First-principles data

compound  space group  system  method  theoretical VBM–CBM gap [eV]  lab value
ZnSBr2  P2  -  HSE06  3.84  -
KNaLa2V2O8  P4mm  -  HSE06  2.91  -
MoSn3Hg4Ag8Te8Se8  C2  -  HSE06  0.43  -
Nb2GaLi7O10  P-1  -  HSE06  5.35  -
Ta2CdO6  P-31m  -  HSE06  5.05  -
TaCd2N3  Cmc21  -  HSE06  2.23  -
AlCuNi3Si3  R3  -  r2SCAN  0.00  -
RuBiSr2O6  C2/m  -  r2SCAN  0.69  -
LaBO3  R-3c  -  r2SCAN  5.10  -
LaRbSi2Te2O12  P312  -  HSE06  5.38  -
Zn2NH2F3  P21/m  -  QSGW  8.07  -
Al13AsP10S3  P3  -  DD-r2SCANH with spin-orbit coupling  3.17  -
PdOsRe3Ti5  P4/mmm  -  r2SCAN  0.00  -
Ti4Ga2C3  R-3m  -  r2SCAN  0.00  -
VInO4-III  -  -  r2SCANh  4.55  -
Mg13TeS12  C2/m  -  r2SCAN  1.69  -
BeZnGeSiN4  Pc  -  HSE06  5.02  -
GeSi2P4  I4/m  -  HSE06  1.79  -
TaLaO4  P2/c  -  evGW0  6.57  -
SnTiSr2N4  I-4  -  evGW0  3.66  -
CsBa2Sr4Ca2H5S6  I4/mmm  -  r2SCAN0  4.20  -
Ga2Cu2Ca5As4S2  R-3m  -  r2SCAN+rVV10  0.17  -
CaFe2O4-type In2SrO4  -  -  r2SCANh  3.44  band gap 3.6 eV (tunnel structure)
SnTiO3  R-3  -  HSE06  2.58  band gap 1.82 eV (powder, diffuse reflectance)
GaF3  Cmcm  -  HSE06  7.73  GaF3 (R-3c): band gap 9.8 eV
PbCdMg14  P-3m1  -  r2SCAN  0.00  -
InBe2LiTe4  I-4  -  r2SCAN+rVV10  1.62  -
W3MoS8  P-6m2  -  r2SCAN+D4  0.95  Mo0.25W0.75S2 (alloy, P63/mmc): optical gap 1.9 eV (1 layer, reflectance contrast at room temperature)
defect chalcopyrite Al2HgS4  -  -  HSE06  3.14  -
Ir2SnTe2S  P21  -  HSE06  0.88  -
Hg2Ag2SiSe3S2  C2  -  evGW0  1.34  -
SnMgK  P4/nmm  no spin  r2SCAN+rVV10  0.00  -